LiCaSi2 (Pnma): theory against experiment

Volume. Calculations give 19.93 Å³/atom with r²SCAN+rVV10, 20.1 Å³/atom with r²SCAN and 20.08 Å³/atom with GGA-PBE. Measurements give 20.26 Å³/atom (diffraction).